Simulation summary

crystal  symmetry  case  experiment  functional  calculated band gap [eV]
Bi2Te2S  R-3m  sheet, 1 layer  bulk Bi2Te2S (R-3m): band gap 0.22 eV (polycrystal, from the Seebeck coefficient against temperature)  DFT-LDA  0.9
theta-Al2O3(100)  -  t_film = 17.4 Å  bulk Al2O3 (θ, C2/m): band gap 7.4 eV  DFT (PBE)  4.2
In2 Se1 Te1  R3m, No. 160  nanosheet, N = 3 layers  -  PBE+D3  0.6
Bi1 N3 Sc2  Immm, No. 71  -  -  hybrid DFT (HSE06)  1.2
Na2 Se1 Si1 Zn2  P4mm, No. 99  -  -  PW91  0.4
Nb1 O8 Ti1 V1 W1  Pmmm, No. 47  -  -  rSCAN  0.0
Ca1 Mg1 Si1(001)  Pnma, No. 62  t_film = 8.2 Å  bulk Ca1 Mg1 Si1 (Pnma): band gap 0.26 eV (photoemission)  DFT (PBE)  0.2
Pt1 Se4 Sn1  P2/m, No. 10  -  -  r2SCAN+rVV10  0.5